Calculated properties

[PET-OMat-S (machine-learned potential)] Ir1 Ru5 (space group #189): volume per atom = 13.9 Å^3/atom
[PET-MAD-S 1.6 (machine-learned potential)] La3Pd2Pt2Ga4 (space group Immm): volume per atom = 21.5 Å^3/atom
[DFT-PBEsol] Ag6 Mg1 Pd1 (space group #69): volume per atom = 16.4 Å^3/atom
[DFT-PBEsol] Cd1 Ni3 O7 (space group #148): volume per atom = 11.2 Å^3/atom
[MACE-MPA-0 (machine-learned potential)] MnBe5Te6 (space group Cm): volume per atom = 24.4 Å^3/atom
[MACE-MPA-0 (machine-learned potential)] Mg1 O4 Ru1 (space group #13): volume per atom = 11.2 Å^3/atom
[DFT-r2SCAN] Nb3Sb (space group Pm-3n): volume per atom = 18.4 Å^3/atom [lab value: volume 18.19 Å³/atom (diffraction)]
[DFT-PBEsol] Hf1 Zn5 Zr4 (space group #123): volume per atom = 17.7 Å^3/atom
[DFT-PBEsol] Mg5Ga2 (space group C2/c): volume per atom = 20.1 Å^3/atom [lab value: Mg5Ga2 (Ibam): volume 20.68 Å³/atom (diffraction)]
[DFT-PBEsol] Co4 Cu3 Ni6 Pt1 (space group #1): volume per atom = 11.0 Å^3/atom
[optPBE-vdW] Ga1 Mg2 N4 Sb1 (space group #26): volume per atom = 13.4 Å^3/atom
[r2SCAN+rVV10] Hf3Co2NiSi3 (space group P3m1): volume per atom = 16.0 Å^3/atom
[DFT-HSE06] Y5FeTe4 (space group I4/m): volume per atom = 28.2 Å^3/atom
[SevenNet-l3i5 (machine-learned potential)] Gd2TaNbO8 (space group P2): volume per atom = 13.0 Å^3/atom
[SG4] Pt2Au (space group P-3m1): volume per atom = 15.6 Å^3/atom
[DFT-r2SCAN] InAlS2 (space group P-1): volume per atom = 24.8 Å^3/atom
[DFT-PBEsol] Ca1 Ga6 Ni1 Pd3 (space group #187): volume per atom = 16.1 Å^3/atom
[DFT-PBEsol] O5 Rb1 Sr2 Ta1 (space group #71): volume per atom = 15.8 Å^3/atom
[DFT-PBEsol] Ag1 Ga3 La2 Pt4 (space group #115): volume per atom = 19.3 Å^3/atom
[DFT-r2SCAN] Pd1 Ta3 (space group #223): volume per atom = 17.3 Å^3/atom
[SevenNet-0 (machine-learned potential)] Fe1 Si2 Zr2 (space group #12): volume per atom = 16.2 Å^3/atom
[PET-MAD-S 1.6 (machine-learned potential)] Ag2 Sn1 Te4 Ti1 (space group #42): volume per atom = 33.7 Å^3/atom
[MACE-MPA-0 (machine-learned potential)] Pt3Ni5 (space group R3m): volume per atom = 13.1 Å^3/atom
[DFT-r2SCAN] Cr5 Fe3 (space group #65): volume per atom = 11.4 Å^3/atom
[DFT-r2SCAN] Pd4 Pt4 Zn3 (space group #8): volume per atom = 14.7 Å^3/atom
[DFT-PBEsol] Bi1 C1 La3 (space group #221): volume per atom = 27.4 Å^3/atom
[DFT-PBEsol] Be1 Cu2 Ge1 S4 (space group #5) (remark: doubtful: it relaxed to a cell whose proportions differ from the given one's by over 8%): volume per atom = 17.0 Å^3/atom
[PET-OMat-S (machine-learned potential)] In3 Ir2 Mg3 Pt1 (space group #189): volume per atom = 18.3 Å^3/atom
[r2SCAN+SOC] Cu1 Ga1 Hf1 Pd1 (space group #216): volume per atom = 15.4 Å^3/atom
[MACE-MPA-0+D3(BJ) (machine-learned potential)] Sr3ZnTa2O9 (space group P-3m1): volume per atom = 13.1 Å^3/atom
[DFT-HSE06] Mo1 Nb3 Ni1 Ti1 (space group #139): volume per atom = 16.0 Å^3/atom
[SOGGA] Ge2 Ni2 Sr1 (space group #69): volume per atom = 17.1 Å^3/atom